| compound | symmetry | system | functional | volume [Å³/atom] | measured |
|---|---|---|---|---|---|
| hexagonal TiSiC2 | P63mc | at p = 5 GPa | r2SCAN | 11.4 | - |
| orthorhombic Y2AlN3 | Immm | - | PBEsol | 12.5 | - |
| orthorhombic Si6C3SnGe2 | Fmm2 | - | HSE06 | 17.0 | - |
| trigonal Sn6STe5 | P-3m1 | at p = 4 GPa | optB88-vdW | 29.1 | - |
| trigonal YAl2Ge2 | P-3m1 | - | r2SCAN | 20.7 | volume 20.52 Å³/atom (diffraction) |
| cubic MgLaYAl | F-43m | - | MS1 | 26.8 | - |
| orthorhombic HfTa3Si2 | Fmm2 | - | PBEsol | 16.3 | - |
| trigonal MgCd5S2Te4 | P3m1 | at p = 6 GPa | SevenNet-l3i5+D3(BJ) (machine-learned potential) | 27.9 | - |
| rock salt SnTe | Fm-3m | -2.25% [001] uniaxial strain | HISS | 31.8 | unstrained SnTe (Fm-3m): volume 31.45 Å³/atom (diffraction) |
| trigonal In2Al4N5P | P3m1 | - | HSE06 | 13.4 | - |
| cubic Rh3Pt | Pm-3m | - | r2SCAN | 14.1 | - |
| monoclinic SrSnSe2 | Cm | - | PET-OMAD-S (machine-learned potential) | 28.4 | - |
| tetragonal ordered Mg0.5Cd0.5Se | I-42d | - | PBEsol+D3 | 26.7 | - |
| monoclinic CdMg3S2Te2 | Pm | under biaxial strain of -0.75% in the (001) plane | r2SCAN | 28.2 | - |
| orthorhombic GaB2Sb3 | Imm2 | - | MS-PBEl | 21.5 | - |
| orthorhombic SrSnSeTe | Pmm2 | - | OFR2 | 32.4 | - |
| Ge5Sb3 | Pm-3m | - | LAK | 24.5 | - |
| orthorhombic ordered MoSn1.5Si0.5 | Fmm2 | - | HSEsol | 18.7 | - |
| tetragonal W8Hg | I4/mmm | +2.4% [001] uniaxial strain | PBEsol | 16.3 | - |
| cubic CaAg5 | F-43m | - | HISS+SOC | 20.6 | - |
| rhombohedral InAl3AsSb3 | R3m | - | PBEsol | 28.8 | - |
| orthorhombic Zn2TaN3 | Cmc21 | - | PET-OMat-S (machine-learned potential) | 13.0 | - |
| trigonal Bi3SbTe4I4 | P3m1 | - | r²SCAN+D3(BJ) | 38.0 | - |
| tetragonal NbVAu2 | P4/mmm | under biaxial strain of +0.75% in the (110) plane | HSE03 | 16.3 | - |
| monoclinic BaW2S6 | C2/m | - | PBEsol | 24.3 | - |
| monoclinic CuAl | Pm | - | r2SCAN | 13.2 | CuAl (C2/m): volume 14.03 Å³/atom (diffraction) |
| orthorhombic Fe2BC | Amm2 | - | PBEsol | 7.5 | - |
| In2Al2P3Sb | R3m | - | PET-OMat-S (machine-learned potential) | 25.8 | - |
| Cs2LiInI4 | P2/m | - | PET-OMat-S+D3(BJ) (machine-learned potential) | 44.0 | - |
| trigonal MgZn2Te3 | P3m1 | - | PET-OMat-S (machine-learned potential) | 31.2 | - |
| orthorhombic Ru2Cu2Zn3Cd | Fmmm | under biaxial strain of +2% in the (001) plane | PBEsol | 13.8 | - |
| KLi2P | Pmmn | - | HSE06 | 21.5 | - |